Compound, Space group, Case, Theory, Result, observed
K2NaInP2, Ibam, -, HSE06, V/N 27.5 A^3/atom, volume 27.34 Å³/atom (diffraction)
HfTaB2, Amm2, -, "Eliashberg theory (on r²SCAN's linear response, with PBEsol's spin-orbit correction)", "Sommerfeld coefficient γ (r2SCAN, SOC-corrected where applicable) 3.75 mJ/(mol K²); r2SCAN superconducting critical temperature from the anisotropic Eliashberg equations with any spin–orbit coupling (SOC) correction applied 0.0 K; EPC constant λ 0.32; r2SCAN-based isotropic Migdal–Eliashberg critical temperature corrected for spin-orbit interaction where applicable 0.0 K; λ × mean-squared phonon energy from r2SCAN (SOC correction included, if any) 649 meV²; electron-phonon-coupling-weighted log-average phonon energy 30.7 meV", -
BiRhTe, P213, (110) surface plane, r2SCAN, γ_surf 1.00 J/m2, -
HfVO4, P2/c, -, "r²SCAN+U, quasi-harmonic to first order", "r2SCAN+U mean linear CTE at 300 K 6.5 ppm/°C; average linear CTE (300–1000 K, r2SCAN+U) 7.8 ppm/°C; average Grüneisen parameter at 300 K (r2SCAN+U) 1.55; isochoric thermal pressure coefficient γ_V at 300 K from r2SCAN with a Hubbard U correction 4.58 MPa/K", -
Cd4SeS3, Pmn21, -, HSEsol, net magnetic moment μ 0.00 μB/atom, -
CuHg2AlS4, I-42m, -, r2SCAN, ρ 5.88 g/cc; formation energy with respect to competing phases 32 meV/atom; atomization energy per atom 3.10 eV/atom, -
Ag2SiO3, P212121, -, "r²SCAN, of the electrons alone, at long wavelengths", n_max − n_min 0.034; n 2.083, -
TiAsTe, Immm, -, r2SCAN, bandwidth of hyperbolic dispersion 0.00 eV; metric chroma (C*) 4; L* value 75.5; colour coordinate a* 2; b* -3; plasma energy (minimum over polarisation directions) 1.18 eV, -